crystal & symmetry & system & functional & remark & atomic volume [Å³/atom] & experimental value \\
\hline
CaIrO3-type aluminum oxide & Cmcm & - & HSE & - & 8.1 & Al2O3 (R-3c): volume = 8.50 Å³/atom (diffraction) \\
GeHg$_{2}$Te$_{4}$ & I-42m & - & HSE & - & 35.2 & - \\
Mo$_{8}$Ta & I4/mmm & (100) in-plane biaxial strain of +0.5% & EAM (force field) & - & 15.9 & - \\
C$_{3}$CuS$_{6}$Ta$_{6}$ & C2/m & - & MACE-MPA-0 (machine-learned potential) & - & 15.4 & - \\
BiLi$_{3}$O$_{4}$ & P2/c & - & GGA-PBEsol & - & 10.2 & - \\
Hg$_{2}$Mg$_{2}$S$_{3}$Te & Pmmm & - & rev-vdW-DF2 & - & 21.8 & - \\
Al$_{6}$AsIn$_{2}$PSb$_{6}$ & Cm & - & GGA-PBEsol & - & 28.5 & - \\
Mg2Zn5S5Se2 & Cm & - & PET-OMat-S (machine-learned potential) & - & 22.0 & - \\
RhCo3 & P-6m2 & -0.5% uniaxial strain along [0001] & GGA-PBEsol & - & 11.4 & - \\
Hf$_{8}$Si & I4/mmm & - & HSE & - & 21.4 & - \\
HgO$_{6}$Ta$_{2}$ & P4$_{2}$/mnm & - & N12-SX & - & 12.9 & - \\
WPd4 & I4/m & - & GGA-PBEsol & - & 14.5 & - \\
rhodochrosite (MnCO3) & R-3c & -1% uniaxial strain along [0001] & GGA-PBEsol & - & 10.0 & unstrained MnCO3 (R-3c): volume = 10.29 Å³/atom (295 K, diffraction) \\
Fe$_{4}$Ni$_{5}$Pd$_{4}$ & I4/m & - & PET-OMat-S (machine-learned potential) & - & 12.7 & - \\
AuNi$_{4}$Ti & F-43m & pressure: 7.5 GPa & OFR2 & - & 11.7 & - \\
C$_{10}$H$_{4}$F$_{2}$O$_{2}$S & Pnma & pressure: 1.5 GPa & r2SCAN+rVV10 & - & 10.1 & C10H4F2O2S (Pnma) at ambient pressure: volume = 11.22 Å³/atom (120 K, diffraction) \\
rutile vanadium dioxide & P4$_{2}$/mnm & - & GGA-PBEsol & - & 9.6 & volume = 9.77 Å³/atom (diffraction) \\
VMo3S7Se & Cm & - & rVV10 & - & 18.6 & - \\
Ta$_{5}$W$_{3}$ & P4/mmm & - & r²SCAN & - & 17.2 & - \\
germanium dibromide & P-3m1 & - & LDA & - & 27.1 & GeBr2 (P21/c): volume = 30.49 Å³/atom (diffraction) \\
silica & P2$_{1}$/c & (001) in-plane biaxial strain of -3% & SevenNet-0+D3(BJ) (machine-learned potential) & doubtful & 14.9 & unstrained SiO2 (P3221): volume = 12.57 Å³/atom (diffraction) \\
MgHg3S4 & R3m & - & HSE & - & 25.2 & - \\
Co6CuNi5 & Immm & - & MACE-MPA-0 (machine-learned potential) & - & 11.0 & - \\
Hf$_{4}$NbSe$_{5}$Te$_{5}$ & P3m1 & - & rev-vdW-DF2 & - & 26.7 & - \\
Zr2PtS6 & P-31m & +2% biaxial strain in the (0001) plane & vdW-DF3-opt1 & - & 21.9 & - \\
C$_{3}$Ti$_{2}$W$_{2}$ & R3m & - & GGA-PBEsol & - & 11.1 & - \\
GaSbSc$_{2}$ & Cmcm & -3.6% uniaxial deformation along [001] & HSE & - & 22.4 & - \\
As$_{2}$Se$_{2}$TiZr & C2/m & - & PET-OMAD-S (machine-learned potential) & - & 18.7 & - \\
silver & Im-3m & - & GGA-PBEsol & - & 16.7 & Ag (Fm-3m): volume = 17.05 Å³/atom (293 K, diffraction) \\
ReW$_3$S$_4$Se$_4$ & Imm2 & - & r2SCAN+D3(BJ) & - & 19.3 & - \\
ordered InP$_{0.5}$As$_{0.5}$ & Pm & (001) in-plane biaxial strain of +1.6% & GGA-PBEsol & - & 27.3 & - \\
Rh3CuAl4 & P4/mmm & - & MS1 & - & 13.1 & - \\